Simulation summary

rVV10 predicts that PbS (Pnma) (on the lattice of SnS) has a B0 of 68 GPa. Experimentally, unstrained PbS (alpha, rock salt (B1), Fm-3m) has a bulk modulus of 51 GPa (angle-dispersive powder XRD in DAC). DFT-PBE gives Hf2TiC3 (No. 139) a B0 of 238 GPa. DFT-PBE gives rocksalt zirconium(III) nitride (No. 225) a B0 of 250 GPa. Measurements on ZrN (Fm-3m) find a bulk modulus of 216 GPa (single crystal, from measured single-crystal elastic constants). DFT-r2SCAN predicts that lead monoselenide (No. 225) (on the lattice of PbS) has a B0 of 79 GPa. Experimentally, unstrained PbSe (Fm-3m) has a bulk modulus of 54.1 GPa (298 K). DFT-PBEsol predicts that δ-tungsten mononitride has a B0 of 406 GPa. Experiment gives it a bulk modulus of 383 GPa. DFT-r2SCAN predicts that ordered InP0.75As0.25 (No. 6) has a B0 of 65 GPa. PET-OMAD-S (machine-learned potential) predicts that ordered Si1.5Ge3.5C (No. 8) has a B0 of 92 GPa. MACE-MPA-0+D3(BJ) (machine-learned potential) predicts that MgCd2BeTe4 (No. 8) has a B0 of 46 GPa. PET-OMat-S (machine-learned potential) gives CaZnSn2 (No. 123) a B0 of 43 GPa. DFT (LDA) gives β-tin germanium (No. 141) a B0 of 84 GPa. When Ge (diamond cubic, Fd-3m) is measured, the bulk modulus is 75.8 GPa. PET-OMat-S (machine-learned potential) gives HgZn5Te6 (No. 6) a B0 of 41 GPa. PBE+D3(BJ) predicts that ordered ReS1.5Se0.5 (No. 156) has a B0 of 50 GPa. PET-OMat-S (machine-learned potential) gives TaRuRhCo (No. 47) a B0 of 245 GPa. SevenNet-0 (machine-learned potential) gives titanium orthosilicate (No. 216) a B0 of 118 GPa. PET-OMAD-S (machine-learned potential) gives LaGaSe3 (No. 221) a B0 of 68 GPa. DFT-PBE gives fcc cobalt metal a B0 of 211 GPa. As measured, Co (Fm-3m) has a bulk modulus of 187 GPa (fcc). MACE-MPA-0 (machine-learned potential) predicts that Na6CS (P-6m2) has a B0 of 20 GPa. PET-OMAD-S (machine-learned potential) predicts that LiPtInGa (No. 216) has a B0 of 103 GPa. DFT-PBEsol predicts that stannous telluride (No. 225) (on the lattice of GeTe) has a B0 of 100 GPa. In experiments on unstrained SnTe (cubic, Fm-3m), the bulk modulus is 43.5 GPa (300 K). MACE-MPA-0 (machine-learned potential) predicts that TiTaB2 (No. 166) has a B0 of 238 GPa. PET-OMat-S (machine-learned potential) gives Ti3V3Tl2C2 (No. 115) a B0 of 150 GPa. PET-OMat-S (machine-learned potential) gives CoNbAl6 (No. 12) a B0 of 122 GPa. GFN1-xTB (tight binding) gives ordered Zr0.2Ti0.8N (No. 166) a B0 of 236 GPa. PET-MAD-S 1.6 (machine-learned potential) predicts that ordered Hf0.5Zr0.5B (No. 123) (on the lattice of HfZrC2) has a B0 of 211 GPa. GFN1-xTB (tight binding) gives B4PN3 (No. 215) a B0 of 293 GPa. PET-OMat-S+D3(BJ) (machine-learned potential) gives Cs2CaZnBr6 (Fm-3m) a B0 of 26 GPa. PET-OMat-S (machine-learned potential) gives BaMg2Bi2 (No. 164) a B0 of 32 GPa. MACE-MPA-0 (machine-learned potential) predicts that AgCu3Au2Sn2 (No. 38) has a B0 of 86 GPa. PET-OMat-S (machine-learned potential) gives Ga2AlN3 (No. 44) a B0 of 175 GPa. DFT-PBE gives wurtzite AlSb (P63mc) a B0 of 49 GPa. Experimentally, AlSb (F-43m) has a bulk modulus of 59.2 GPa (298 K, adiabatic). GFN1-xTB (tight binding) predicts that Ga5AlAs5Sb (No. 156) has a B0 of 58 GPa. SevenNet-l3i5 (machine-learned potential) gives InGa4AlN6 (No. 8) a B0 of 166 GPa.